Calculated properties

Within HSE06+D3, Hf2TiS6 (space group P-3m1) ((0001)-plane biaxial strain: -1%) is found to have a cell length a of 3.513 angstrom, a c lattice constant of 17.93 angstrom, a calculated density of 5.175 g/cc, a mean nearest-neighbour distance of 2.485 angstrom, a min. Ti–1NN distance of 2.437 angstrom and a largest Ti–ligand distance in the first coordination shell of 2.437 angstrom.
Within HISS, Ta2HfSnSe8 (space group C2/m) (remark: doubtful: it includes the strain energy of another functional's geometry) is found to have a TaSnSe4–TaHfSe4 mixing energy (P2/m endmembers as reference) of 5.100 meV/atom.
SnGe7 (space group P-4m2) was studied in rMS-RPBEl, where its volume per atom equals 24.9 Å³/atom.
Hf3SnO8 (space group P-43m) was studied in DD-RSH-CAM, where its calculated bandgap equals 6.76 eV.
Within DFT-r2SCAN, YRu2Ga2B (space group P4/mmm) is found to have an electron-phonon resistivity at 300 K of 25.8 μΩ-cm.
Within DFT-r2SCAN, WRu2Ge (space group P4/mmm) is found to have an E_f of -0.08 eV/atom.
Ga5AsSb4 (space group I-4m2) was studied in DFT-r2SCAN, where its volume per atom equals 27.6 Å³/atom.
NbAu3 (space group P4/mmm) was studied in DFT-r2SCAN, where its E_f equals -0.13 eV/atom.
WRuSi2 (space group P-6m2) was studied in DFT-PBEsol (remark: without LO-TO splitting), where its highest-frequency Γ mode without LO–TO splitting equals 439 cm^-1.
InGa5N6 (space group P3m1) was studied in revPBE0, where its calculated minimum vertical band gap equals 2.564 eV.
AlAsSnSe (space group P3m1) was studied in r2SCAN+D3(BJ) (remark: without LO-TO splitting), where its highest-frequency Γ mode without LO–TO splitting equals 369 cm^-1.
Within PET-MAD-S 1.6 (machine-learned potential), TiPtSi (space group F-43m) is found to have a volume per atom of 16.8 Å³/atom.
Lu2TiNbGe2 (space group P-4m2) was studied in DFT-r2SCAN, where its calculated density equals 8.814 g/cc, its mean nearest-neighbour distance equals 2.816 angstrom, its cell length a equals 3.990 angstrom, its c lattice constant equals 7.526 angstrom and its mean distance d_avg of the 9 nearest atoms from the Lu site equals 3.077 angstrom.
Within DD-r2SCANH, SrNbNO2 (space group P4mm) (in the BaNbNO2 lattice) is found to have a calculated minimum vertical band gap of 3.574 eV. As measured, unstrained SrNbNO2 (perovskite, I4/mcm) has a band gap of 1.8 eV (powder, UV-vis diffuse reflectance spectroscopy).
Within DFT-PBEsol, InAlSe2 (space group P-1) is found to have a directional harmonic mean hole mass ⟨1/mh*⟩⁻¹ of 0.321 m₀, a G_Hill of 12.38 GPa, an E_Hill of 31.33 GPa, a Poisson's ratio νH in the Hill approximation of 0.265, a longitudinal sound velocity vl (polycrystalline) of 2.836 km s⁻¹ and a transverse acoustic velocity vT in polycrystalline form of 1.604 km s⁻¹.
Within MS0, CaZrCu2 (space group P4/mmm) (in the CaZrIr2 lattice) (remark: doubtful) is found to have an average electron speed at the Fermi level of 3.421 10⁵ m/s.